We ran WC on MgPt intermetallic (space group Pm-3m, #221) and found that its calculated band gap E<sub>g</sub> is 0.0 eV.
We ran WC on Y<sub>4</sub>Pd<sub>4</sub>InBi intermetallic (space group P4/m, #83) and found that its calculated band gap E<sub>g</sub> is 0.0 eV.
When β-SnS (space group Cmcm) (+0.8% uniaxial strain along [001]) is calculated with PBE0@PBE (remark: doubtful), the calculated band gap E<sub>g</sub> is 1.3 eV. In experiments on unstrained SnS (Pnma), the band gap is 1.08 eV (300 K, optical absorption).
We ran HSE06@PBE on GeSi<sub>2</sub>N<sub>4</sub> (space group Pm, #6) (-1.6% biaxial strain in the (100) plane) and found that its calculated band gap E<sub>g</sub> is 5.1 eV.
We ran HSE06@PBE on Sn<sub>2</sub>GeSiO<sub>8</sub> (space group Cmmm, #65) (-0.75% uniaxial strain along [010]) and found that its calculated band gap E<sub>g</sub> is 3.3 eV.
When MnCoPd<sub>3</sub>Pt<sub>3</sub> intermetallic (space group P-4m2, #115) is calculated with DFT-PBEsol, the calculated band gap E<sub>g</sub> is 0.0 eV.
When the tungsten molybdenum nitride W<sub>5</sub>Mo<sub>2</sub>N<sub>7</sub> (space group P-6m2, #187) (+1% uniaxial strain along [0001]) is calculated with DFT-r2SCAN, the calculated band gap E<sub>g</sub> is 0.0 eV.
We ran HSEsol on Al<sub>5</sub>P<sub>3</sub>As<sub>2</sub> (space group I-4m2, #119) (-2.25% biaxial strain in the (110) plane, other dimensions held) and found that its calculated band gap E<sub>g</sub> is 1.9 eV.
When the barium lead hafnium oxide BaPbHf<sub>2</sub>O<sub>6</sub> (space group P4/mmm, #123) is calculated with DFT (LDA), the calculated band gap E<sub>g</sub> is 3.2 eV.
When sulvanite-type Cu3TaSe4 (space group P-43m) is calculated with DFT-HSE06, the calculated band gap E<sub>g</sub> is 2.5 eV. When it is measured, the band gap is 2.35 eV.
We ran DFT-PBE on BaAlSiH (space group P3m1, #156) (-1% biaxial strain in the (0001) plane) and found that its calculated band gap E<sub>g</sub> is 0.8 eV.
When the yttrium gallium aluminum nitride YGaAlN<sub>3</sub> (space group Cm, #8) (Cm order with 29% unlike pairs) is calculated with r2SCAN0, the calculated band gap E<sub>g</sub> is 4.7 eV.